Formula, Space group, Theory, Remark, Result, measured
beta-Li₃Sb, -, HSE, -, calculated min. direct gap 3.03 eV, "Li3Sb (Fm-3m): smallest direct gap 3.1 eV (film, optical)"
InGa2Al2As5, C2, r2SCAN+rVV10, -, average volume per atom 23.6 Å3/atom, -
PbCsBrCl₂, P4/mmm, r2SCAN+rVV10, -, formation enthalpy -1.69 eV atom⁻¹, -
strontium magnesium hafnium oxide (SrMgHf₂O₆), R3, PBE0, -, calculated Eg 7.26 eV, -
cesium lithium iron fluoride (CsLi₂FeF₆), I4mm, r2SCAN+U, -, highest magnetic moment on any atom 3.99 μB; magnetisation μ0M 0.00 T; E(lowest non-FM order) − E(FM) -108 meV per magnetic atom, -
Ca₂NI, P6₃/mmc, HSE, -, calculated min. direct gap 3.52 eV, -
Cr3ZnC, R-3m, r²SCAN, -, formation enthalpy 0.08 eV atom⁻¹, -
NiRhSe2, P-3m1, r²SCAN, -, D_calc 8.04 g cm⁻³; energy relative to the most stable decomposition products 117 meV atom⁻¹; cohesive energy of the solid 4.09 eV atom⁻¹; N(EF) 0.32 per eV per atom, -
orthorhombic LuF₃, -, r²SCAN, -, formation enthalpy -4.39 eV atom⁻¹, "formation enthalpy -1701 kJ/mol, or -4.407 eV/atom (298 K)"
lead palladium chloride (PbPdCl₆), R-3m, r2SCAN+rVV10, -, average volume per atom 25.8 Å3/atom, -
L-SbOF, -, r2SCAN+D4, -, net magnetization 0.00 μB per atom, -
lithium barium copper nitride (LiBa₂CuN₂), P4₂/mnm, r²SCAN, -, formation enthalpy -0.49 eV atom⁻¹, -
Ca2AuN, Cmcm, r2SCAN+rVV10, -, D_calc 6.24 g cm⁻³; energy relative to the most stable decomposition products -36 meV atom⁻¹; cohesive energy of the solid 4.19 eV atom⁻¹; N(EF) 0.08 per eV per atom, -
strontium aluminum hydride (SrAl₂H₂), P-3m1, r²SCAN, -, average volume per atom 16.9 Å3/atom, volume 16.75 Å³/atom (diffraction)
K₃BN₂, I4/mmm, r2SCAN+rVV10, -, formation enthalpy -0.55 eV atom⁻¹, -
Fe₅Co₄Ge₃O₁₆, Pm, r2SCAN+U, -, formation enthalpy -1.63 eV atom⁻¹, -
rubidium magnesium chromium fluoride (Rb₂MgCrF₆), I4/mmm, r2SCAN+U, -, D_calc 4.18 g cm⁻³; energy relative to the most stable decomposition products 23 meV atom⁻¹, -
Sr3Mn5As4Se2, Cm, r2SCAN+rVV10, -, net magnetization 0.36 μB per atom, -
iron oxide (Fe₃O₄), Imma, r2SCAN+U, -, calculated Eg 0.60 eV, -
cesium silver arsenide (Cs₃Ag₃As₂), R-3m, GGA-PBE, -, formation enthalpy -0.36 eV atom⁻¹, -
LiSbS₂, Pna2₁, r²SCAN, -, D_calc 3.81 g cm⁻³; energy relative to the most stable decomposition products 23 meV atom⁻¹; cohesive energy of the solid 3.27 eV atom⁻¹, -
intermetallic Li₃EuAg₂, P6/mmm, r²SCAN, -, highest magnetic moment on any atom 6.94 μB; magnetisation μ0M 0.69 T; modulus of the electron spin polarization P(EF) 28 %; E(lowest non-FM order) − E(FM) 28 meV per magnetic atom, -
sodium indium bromide (NaIn₄Br₅), Pmma, r2SCAN+rVV10, -, average volume per atom 30.4 Å3/atom, -
CdI2-type VCl₂, P-3m1, r²SCAN, -, formation enthalpy -1.72 eV atom⁻¹, formation enthalpy -452 kJ/mol (298 K)
FeClF₂, C222₁, a study of an altermagnet's splitting in HSE06 (with r2SCAN+U's k-mesh correction), -, mean altermagnetic spin-splitting energy calculated with the HSE06 hybrid functional 0.034 eV, -
pyrite-type OsS₂, -, HSE, -, calculated Eg 0.77 eV, "optical gap 2.0 eV (pyrite, polycrystal)"
osmium aluminum germanide (Os₃Al₄Ge₂), P4/mmm, r²SCAN, -, formation enthalpy -0.32 eV atom⁻¹, -
intermetallic Mn₈Co₅Pd₃, Pm-3m, r²SCAN, -, average volume per atom 13.0 Å3/atom, -
Cr₅Ba₆SiO₁₆, Imm2, r2SCAN+U, the magnetic order is undecided, net magnetization 0.07 μB per atom, -
tungsten rhenium osmium boride (W₂ReOsB₂), Fmm2, r²SCAN, -, B0 374 GPa, -
intermetallic KMnSn, P4/nmm, GGA-PBE, -, net magnetization 0.00 μB per atom, -
intermetallic Li₂AuBi, P-3m1, r²SCAN, -, formation enthalpy -0.45 eV atom⁻¹, -